When trigonal BAlP2 (space group P3m1) is calculated with HSE06 hybrid DFT, the computed lowest direct band-gap energy E_dir is 2.118 eV.
In experiments on RuSi (P213) at ambient pressure, the band gap is 0.26 eV (electrical transport). We ran GW (G₀W₀@PBE) on FeSi-type RuSi (space group P213) (at 1.5 GPa) (remark: doubtful: the step to a band edge, which was taken from another method's bands, may not hold here) and found that its computed lowest direct band-gap energy E_dir is 0.451 eV.
When a sheet of GaAlTe2 (+1.6% biaxial strain in its plane) is calculated with PBE0@PBE, the computed lowest direct band-gap energy E_dir is 3.391 eV.
When rhombohedral YAl3O6 (yttrium aluminum oxide) (space group R3) (-3.6% uniaxial strain along [0001]) is calculated with GW (G₀W₀@PBE), the computed lowest direct band-gap energy E_dir is 7.110 eV.
We ran r²SCANh on monoclinic BiMnS3 (bismuth manganese sulfide) (space group C2/m) and found that its computed lowest direct band-gap energy E_dir is 1.199 eV and its highest spin moment of any atom is 3.294 Bohr magnetons.
We ran r2SCAN meta-GGA on LuTaO4 (space group P-4m2) and found that its computed lowest direct band-gap energy E_dir is 3.158 eV.
When Pb2TiSnO6 (space group Pmm2) (-0.5% biaxial strain in the (001) plane) is calculated with DFT (PBE), the computed lowest direct band-gap energy E_dir is 1.878 eV.
In experiments on unstrained SnTe (Fm-3m), the band gap is 0.2 eV. We ran revPBE on rock-salt SnTe (space group Fm-3m) (+2% biaxial strain in the (110) plane, other dimensions held) and found that its computed lowest direct band-gap energy E_dir is 0.222 eV.
When rhombohedral BiAlSe3 (bismuth aluminum selenide) (space group R-3c) (on the lattice of YAlSe3) is calculated with r2SCAN meta-GGA (remark: doubtful: the gap is so narrow that the bands may be crossed or inverted), the computed lowest direct band-gap energy E_dir is 0.703 eV.
When tetragonal Ge5SiN8 (space group I-4) (-3% biaxial strain in the (001) plane) is calculated with DFT (PBE), the computed lowest direct band-gap energy E_dir is 2.329 eV.
When orthorhombic MgZnTe2 (magnesium zinc telluride) (space group Pmn2_1) is calculated with HSEsol, the computed lowest direct band-gap energy E_dir is 2.338 eV.
Measurements on CdTe (P63mc) find a band gap of 1.47 eV (film, UV-Vis absorption). When hexagonal CdTe (space group P6_3mc) is calculated with PBE0@PBE, the computed lowest direct band-gap energy E_dir is 2.242 eV.
We ran DFT (PBEsol) on rhombohedral Sc3InN4 (scandium indium nitride) (space group R-3m) and found that its computed lowest direct band-gap energy E_dir is 1.601 eV.
When cubic Sr2TiGeO6 (space group Fm-3m) (on the lattice of Sr2ZrGeO6) is calculated with DFT (PBEsol), the computed lowest direct band-gap energy E_dir is 2.478 eV.
When tetragonal Ca2HfZrO6 (calcium hafnium zirconium oxide) (space group P4/mmm) is calculated with HSE03, the computed lowest direct band-gap energy E_dir is 5.178 eV.
When YGaAl2N4 (space group C2/m) is calculated with HSE06@PBE, the computed lowest direct band-gap energy E_dir is 3.189 eV.
When rhombohedral In2GaAlO6 (indium gallium aluminum oxide) (space group R3) (+2.25% uniaxial strain along [0001]) is calculated with r2SCAN meta-GGA, the computed lowest direct band-gap energy E_dir is 2.534 eV.
When orthorhombic HfSn2SiO8 (space group Cmmm) (-1.5% biaxial strain in the (001) plane) is calculated with HSE06@PBE, the computed lowest direct band-gap energy E_dir is 4.272 eV.
When cubic Cs2CuAsI6 (space group Fm-3m) is calculated with rSCAN (remark: doubtful: the gap is so narrow that the bands may be crossed or inverted), the computed lowest direct band-gap energy E_dir is 0.907 eV.
We ran HSE06 hybrid DFT on calomel (HgCl) and found that its computed lowest direct band-gap energy E_dir is 3.906 eV.
We ran RPBE on BaSrZr2O6 (space group P4/mmm) and found that its computed lowest direct band-gap energy E_dir is 3.600 eV.
When SiO2 (P42/mnm) is measured, the optical gap is 8.75 eV (single crystal, 290 K, optical absorption threshold). We ran HSE06@PBE on alpha-cristobalite SiO2 and found that its computed lowest direct band-gap energy E_dir is 7.326 eV.
In the lab, unstrained BeO (P63mc) shows a band gap of 10.6 eV. When wurtzite BeO (space group P63mc) (+0.8% uniaxial strain along [0001]) is calculated with GW (G₀W₀@LDA), the computed lowest direct band-gap energy E_dir is 10.64 eV.
We ran HSE06@PBE on rhombohedral NaLiNb2O6 (sodium lithium niobium oxide) (space group R32) and found that its computed lowest direct band-gap energy E_dir is 4.311 eV.